Simulation summary

hybrid DFT (HSE06) predicts that a (001) slab of La2AsSe (I41/amd) (film 9.1 angstroms in thickness) (remark: doubtful) has an E_vac − E_F of 2.7 eV. DFT (PBEsol) predicts that a (11-20) slab of Ni2CuIn2 (P3m1) (film 6.3 angstroms in thickness) has an E_vac − E_F of 4.6 eV. hybrid DFT (HSE06) predicts that a (100) slab of BaRhIrSn2 (I-4m2) (film 4.4 angstroms in thickness) has an E_vac − E_F of 3.7 eV. DFT (r2SCAN) gives a (101) slab of Ba5Sr4Mg (P4/mmm) (film 12.9 angstroms in thickness) an E_vac − E_F of 2.4 eV. DFT (PBEsol) gives a (110) slab of CoNiCu (P4mm) (film 5.2 angstroms in thickness) an E_vac − E_F of 4.9 eV. DFT (LDA) gives a (100) slab of Zr2AuGe2 (P4/mbm) (film 10.2 angstroms in thickness) an E_vac − E_F of 3.8 eV. v2-sregTM gives a (100) slab of ZrTiAg (I4mm) (film 9.3 angstroms in thickness) an E_vac − E_F of 3.5 eV. DFT (r2SCAN) gives a (100) slab of ScRhAu2 (I-4m2) (film 4.0 angstroms in thickness) an E_vac − E_F of 4.3 eV. DFT (r2SCAN) gives a (001) slab of Co8Ga (I4/mmm) (film 7.0 angstroms in thickness) an E_vac − E_F of 4.4 eV. DFT (PBEsol) gives a (10-11) slab of Eu (P63/mmc) (film 11.6 angstroms in thickness) an E_vac − E_F of 2.8 eV. Experiment gives Eu (bcc, Im-3m) a work function of 2.5 eV (photoemission). HSEsol gives a (110) slab of ordered NiGa0.8Al0.2 (P4/mmm) (film 8.2 angstroms in thickness) an E_vac − E_F of 4.9 eV. DFT (PBEsol) gives a slab model of the (110) surface of La8Zn (thickness ≈ 8 Å, indexed as {100} in the underlying cubic cell, Ce substituted for the outermost La) an E_vac − E_F of 3.0 eV. SCAN+rVV10 gives a 2D slab of WSnS4 (C2/m) (1L) an E_vac − E_F of 6.1 eV. hybrid DFT (HSE06) predicts that a slab model of the (100) surface of BaRh2GeP (approximately 8 Å thick, with Ru on the outermost Rh sites) has an E_vac − E_F of 4.1 eV. DFT (PBEsol) gives a (001) slab of LiCeSn2 (Cmcm) (film 9.0 angstroms in thickness) an E_vac − E_F of 3.4 eV. DFT (r2SCAN) gives a (110) slab of ScNiSn (F-43m) (film 8.6 angstroms in thickness) an E_vac − E_F of 3.7 eV. hybrid DFT (HSE06) predicts that a (100) slab of Sc2Ti2Ge2N (I4/mmm) (film 6.0 angstroms in thickness) has an E_vac − E_F of 3.8 eV. hybrid DFT (HSE06) gives a (001) slab of Ti2Cr2C3 (C2/m) (film 4.8 angstroms in thickness) (remark: doubtful: a missing or small moment may come from starting with too little spin, or none) an E_vac − E_F of 4.2 eV. DFT (PBEsol) predicts that the (11-20) surface of MnRh3Ga2 (P-3m1) (6.3 Å film) has an E_vac − E_F of 4.8 eV. DFT (r2SCAN) predicts that a (10-11) slab of YTi6Sn4 (R-3m) (film 9.6 angstroms in thickness) has an E_vac − E_F of 3.8 eV. HSE12 predicts that a (110) slab of La2ZnIn (P4/mmm) (film 13.3 angstroms in thickness) has an E_vac − E_F of 3.2 eV. BEEF-vdW gives the (100) surface of Zr2TiGa2 (P4/mbm) (7.0 Å film) an E_vac − E_F of 4.0 eV. hybrid DFT (HSE06) gives a (110) slab of RhNi3Al4 (P4/mmm) (film 8.2 angstroms in thickness) an E_vac − E_F of 4.8 eV. DFT (PBEsol) gives a (110) slab of CsCl-type LiTl (film 12.1 angstroms in thickness) an E_vac − E_F of 3.6 eV.